* (100) LaRh$_{2}$SbAs surface (P4/nmm, No. 129), 6.6 Å film: r2SCAN D(E) averaged from about 0.2 eV below to about 0.2 eV above E$_{F}$ 0.713 states/eV per atom
* Ba$_{2}$LaNbO$_{6}$ (C2/m, No. 12), substitutional Mn on the Nb site, 1 in 4: PBEsol ΔE$_{sub}$ 5.5 eV
* TlGa$_{3}$S$_{4}$ (I422, No. 97): LDA formation energy from the elements -0.6 eV/atom
* In$_{3}$Se$_{2}$S (P3m1, No. 156): LDA calculated largest energy gap near the Fermi level 0.312 eV, calculated ε(lowest unoccupied) − ε(highest occupied) 0.312 eV
* Ca$_{2}$LaCu$_{4}$Si$_{4}$ (C2/m, No. 12), substitutional Ag on the Cu site (3-fold site), 1 in 12: r2SCAN unit-cell parameter a 5.911 Å, b-axis length 23.60 Å, unit cell dimension c 4.154 Å, average of the 3 shortest interatomic distances from the doping site 2.491 Å, change in cell volume per atom 1.197 %
* Sc2Mo2C3 (P-1): r2SCAN D(E) averaged from about 0.4 eV below to about 0.4 eV above E$_{F}$ 0.365 states/eV per atom
* Cs2NaTiBr6 (Fm-3m), (110) surface, 15.4 Å film: LDA (remark: doubtful: it includes the strain energy of another functional's geometry) surface energy σ 0.3 J/m²
* WAl$_{3}$ (Fmmm, No. 69): EAM (force field) cell volume per atom 17 Å3/atom
* Pd$_{6}$Ga$_{8}$Al (R-3, No. 148): r2SCAN+SOC calculated band-gap energy 0.0 eV
* orthorhombic LaInO$_{3}$ (Pnma, No. 62), substitutional Y on the In site, 1 in 8: r2SCAN ΔE$_{sub}$ -4.8 eV
* (110) BaHg$_{2}$ surface (Imma, No. 74), 10.8 Å film: HSE06 electron work function 2.8 eV
* HfRuRhIn (F-43m, No. 216), neutral Rh antisite on the Hf site, 32-atom cell, from the pure elements: PET-OMAD-S (machine-learned potential) ΔE$_{f}$ 3.1 eV
* Ti$_{6}$Ni$_{7}$ (R-3m, No. 166), neutral Ti vacancy (15-fold site), 52-atom cell, Ti-rich: r2SCAN ΔE$_{f}$ 3.0 eV
* r-BN (R3m, No. 160), neutral interstitial B, 64-atom cell: r2SCAN total magnetic moment per cell 1 μ_B, maximum site-projected spin moment 0.184 μ_B
* stannite Ag$_{2}$CdSnS$_{4}$, substitutional P on the S site, 1 in 16: HSE06 calculated largest energy gap near the Fermi level 0.782 eV, calculated ε(lowest unoccupied) − ε(highest occupied) 0.000 eV
* KNaC$_{2}$ (Pnma, No. 62): r2SCAN+D3(BJ)-ATM formation energy from the elements 0.0 eV/atom
* Mg$_{7}$NiO$_{8}$ (P4/mmm, No. 123), neutral O vacancy (site 3 of 4), 32-atom cell: vdW-DF-cx (remark: doubtful: the moment doesn't fit the electron count, so bands are partly filled on this k-mesh) total magnetic moment per cell 3.228 μ_B, maximum site-projected spin moment 1.315 μ_B
* (001) InNiO$_{3}$ surface (Pnma, No. 62), 10.2 Å film: PBEsol (remark: doubtful) electron work function 5.7 eV
* HgZn$_{2}$S$_{2}$Te (Imm2, No. 44), substitutional Ag on the Hg site, 1 in 5: r2SCAN unit-cell parameter a 3.929 Å, b-axis length 12.45 Å, unit cell dimension c 5.852 Å, average of the 4 shortest interatomic distances from the doping site 2.662 Å, change in cell volume per atom -1.324 %
* Sr2FeTaO6 (P21/c), (010) surface, 11.2 Å film: r2SCAN+rVV10 (remark: not the ground state; doubtful: it includes the strain energy of another functional's geometry) surface energy σ 1.5 J/m²
* β-OsP4 (P-1), (001) surface, 18.7 Å film: PBEsol E$_{vac}$ − E$_{CBM}$ 4.8 eV
* Ba2AuSe (Cmcm), I substituting for Se, 1 in 8: HSE06 D(E) averaged from about 0.4 eV below to about 0.4 eV above E$_{F}$ 0.557 states/eV per atom
* ZrPd$_{3}$ (I4/mmm, No. 139): EAM (force field) cell volume per atom 17 Å3/atom; vs experimental value: ZrPd3 (P63/mmc): volume = 15.74 Å³/atom (diffraction)
* RbK2P (rubidium potassium phosphide) (Fm-3m, no. 225), (110) face, 11.2 Å thick: MS1 E$_{vac}$ − E$_{CBM}$ 1.8 eV